{"formula": "As4Cd2GaTa", "sg": "#25", "xc": "rev-vdW-DF2", "remark": "doubtful: the pseudopotential, basis or grid may have caused an error", "lowest optical phonon at the zone centre (negative if imaginary) [cm⁻¹]": -149.4}
{"formula": "CuSnPbBr6", "sg": "P312", "case": "at 8 GPa", "xc": "PBEsol", "volume [Å³/atom]": 24.8}
{"formula": "AsP7V2", "sg": "#9", "xc": "PBE", "lattice constant a [Å]": 5.325, "lattice constant b [Å]": 11.14, "lattice constant c [Å]": 11.13, "β of the conventional cell [°]": 95.90}
{"formula": "Bi3Ge", "sg": "#8", "xc": "PET-OMat-S (machine-learned potential)", "formation energy [eV/atom]": 0.15}
{"formula": "CsCl-type SiRu", "sg": "Pm-3m", "xc": "optB88-vdW", "remark": "without LO-TO splitting", "highest zone-center phonon frequency [cm-1]": 205}
{"formula": "CdGa2GeN4", "sg": "#82", "case": "(001) biaxial strain, ε = +0.75%", "xc": "PBEsol", "mean electron effective mass [m_e]": 0.12}
{"formula": "rock-salt CdSe", "xc": "PBEsol", "Poisson's ratio (Hill average)": 0.314, "longitudinal speed of sound in a polycrystal [km/s]": 3.983, "transverse speed of sound in a polycrystal [km/s]": 2.073, "elastic Debye temperature [K]": 245.1, "lab value": "CdSe (P63mc): Poisson's ratio = 0.37, longitudinal speed of sound = 3.63 km/s, transverse speed of sound = 1.54 km/s (single crystal, 300 K, piezoelectrically active shear mode), Debye temperature = 181 K"}
{"formula": "anatase O2Ti", "xc": "r2SCAN", "volume [Å³/atom]": 11.5, "lab value": "volume = 11.36 Å³/atom (diffraction)"}
{"formula": "AsGa2P", "sg": "#31", "case": "(001) biaxial strain, ε = -2%", "xc": "PBEsol", "volume [Å³/atom]": 20.8}
{"formula": "cubic O4Ru", "case": "external pressure of 1 GPa", "xc": "r²SCAN+D3(BJ)", "mean electron effective mass [m_e]": 2.12}
{"formula": "GeO4Si", "sg": "#65", "case": "uniaxially strained by +1.5% along [100], zero transverse strain", "xc": "PBEsol", "static dielectric constant": 12.7}
{"formula": "GaSb", "sg": "#123", "xc": "rVV10", "density of states within about 0.2 eV of the Fermi level [states/eV per atom]": 0.543, "mean Fermi velocity [10⁵ m/s]": 9.588}
{"formula": "Be5O6Zn", "sg": "#8", "case": "under biaxial strain of +2% in the (001) plane, other dimensions fixed", "xc": "PBE", "energy relative to the unstrained cell [meV/atom]": 8.251, "mean in-plane stress, positive in tension [GPa]": 8.482}
{"formula": "Ge2SiSn", "sg": "#42", "case": "(001) biaxial strain, ε = +3%", "xc": "GFN1-xTB (tight binding)", "energy relative to the unstrained cell [meV/atom]": 9.103, "mean in-plane stress, positive in tension [GPa]": 1.510}
{"formula": "Bi2Ge2Te5", "sg": "#8", "case": "(001) biaxial strain, ε = -0.8%", "xc": "PBEsol", "lattice constant a [Å]": 13.44, "lattice constant b [Å]": 6.049, "lattice constant c [Å]": 9.524, "density [g/cm³]": 7.160, "mean distance to the nearest neighbour [Å]": 2.868, "shortest distance from Ge to its first shell of neighbours [Å]": 2.740, "lab value": "unstrained Bi2Ge2Te5 (trigonal, P-3m1): density = 7.28 g/cm³ (87 K, from X-ray cell)"}
{"formula": "B1 CGe", "case": "(001) biaxial strain, ε = +3%", "xc": "LDA", "volume [Å³/atom]": 10.6}